CdIn6Ba2 in P-3m1 was studied in r2SCAN, where its average volume per atom equals 29.7 Å³ per atom.
MoLuN3 in Ama2 was studied in rSCAN, where its average volume per atom equals 14.0 Å³ per atom.
Within r2SCAN, Cu4KAs3 in P4/mmm is found to have an average volume per atom of 18.9 Å³ per atom.
Within r2SCAN, ZrCu2Cs2Te4 in P1 is found to have an average volume per atom of 35.9 Å³ per atom.
MnWCaP2 in I-4m2 was studied in r2SCAN (remark: doubtful: it relaxed to a cell whose proportions differ from the given one's by over 8%), where its average volume per atom equals 17.8 Å³ per atom.
Cu2RuO5 in I4mm (biaxially strained by -0.8% in the (001) plane) was studied in rev-vdW-DF2, where its average volume per atom equals 16.6 Å³ per atom.
CuNb in Pm-3m was studied in r2SCAN, where its average volume per atom equals 15.0 Å³ per atom.
Within HSE06, ordered FrZn0.5Cd0.5As in P-6m2 (biaxially strained by +0.5% in the (0001) plane) is found to have an average volume per atom of 34.8 Å³ per atom.
Sn4Co2Pd in C2/m (biaxially strained by +0.8% in the (100) plane) was studied in PBEsol, where its average volume per atom equals 18.4 Å³ per atom.
Within PBEsol, lead cobalt tungstate (Pb2CoWO6) in C2/m is found to have an average volume per atom of 12.4 Å³ per atom.
AlCsAsH in P3m1 (biaxially strained by +2.4% in the (0001) plane) was studied in TM, where its average volume per atom equals 24.7 Å³ per atom.
PtTiS4 in I41md was studied in PBEsol, where its average volume per atom equals 18.6 Å³ per atom.
Within r²SCAN+D3(BJ), PtSeTe in P63mc is found to have an average volume per atom of 23.2 Å³ per atom.
Within r2SCAN, NbBaSb2O8 in P-3m1 is found to have an average volume per atom of 18.1 Å³ per atom.
Pb2LaNbO6 in C2/m was studied in PBEsol, where its average volume per atom equals 15.3 Å³ per atom.
Within r2SCAN, IrSbS in P21/c is found to have an average volume per atom of 19.3 Å³ per atom. When IrSbS (Pca21) is measured, the volume is 18.23 Å³/atom (diffraction).
Co2CdAsP in I4mm was studied in MACE-MPA-0 (machine-learned potential), where its average volume per atom equals 14.8 Å³ per atom.
Pb2Te2Se in Cmcm was studied in SevenNet-l3i5 (machine-learned potential), where its average volume per atom equals 32.7 Å³ per atom.
Within LDA, stillwellite-type lead borophosphate is found to have an average volume per atom of 11.5 Å³ per atom. Experimentally, PbBPO5 (P3221) has a volume of 11.55 Å³/atom (diffraction).
CH6N4O4 in P21/c (under an applied pressure of 8 GPa) was studied in r²SCAN+D4, where its average volume per atom equals 7.0 Å³ per atom. Measurements on CH6N4O4 (P21/c) at ambient pressure find a volume of 9.09 Å³/atom (296 K, diffraction).
PbBa2S3 in P-3m1 was studied in LDA, where its average volume per atom equals 29.0 Å³ per atom.
Within r2SCAN, SnAl2Se in I-42d (under an applied pressure of 4 GPa) is found to have an average volume per atom of 25.1 Å³ per atom.
Within SevenNet-l3i5 (machine-learned potential), Gd3SbO3 in C2/m (remark: not the ground state) is found to have an average volume per atom of 19.6 Å³ per atom. When it is measured, the volume is 19.30 Å³/atom (293 K, diffraction).
Zn2HgS3 in P1 was studied in r2SCAN, where its average volume per atom equals 19.6 Å³ per atom.